* RbKPb₂I₆ (P4/mmm): MACE-MPA-0 (machine-learned potential) energy of formation -1.08 eV/atom
* W₅Mo₂C₇ (Cm), under uniaxial strain of +2.4% in the [001] direction: vdW-DF-cx density of states within about 0.4 eV of the Fermi level 0.179 states/eV per atom
* Ga₄PAs₂Sb (Pm): GFN1-xTB (tight binding) (remark: without LO-TO splitting) top optical phonon 294 cm-1
* SrTiO₃ (Amm2): GW (G₀W₀@PBE) computed smallest direct gap 4.114 eV; vs observed: SrTiO3 (perovskite, Pm-3m): smallest direct gap = 3.75 eV (ellipsometry)
* zinc-blende GaP (F-43m), on the lattice of AlP: GGA-PBE (remark: without LO-TO splitting) top optical phonon 343 cm-1; vs observed: unstrained GaP (zinc blende, F-43m): highest zone-centre phonon = 367.3 cm⁻¹ (300 K, Raman scattering)
* Ga4Al4P3As5 (Pm): GGA-PBEsol lattice constant a 6.825 Å, lattice constant b 3.938 Å, lattice constant c 12.96 Å, density 4.072 g/cm³, mean distance to the nearest neighbour 2.397 Å, β of the conventional cell 90.00 °
* Mn₃Co₃Sn₂ (P4̄m2), -2.4% isotropic strain within the (001) plane: MACE-MPA-0 (machine-learned potential) energy relative to the unstrained cell 9.722 meV/atom, mean in-plane stress, positive in tension -4.957 GPa
* hexagonal InGaO3 (P63/mmc): SevenNet-l3i5 (machine-learned potential) energy of formation -1.72 eV/atom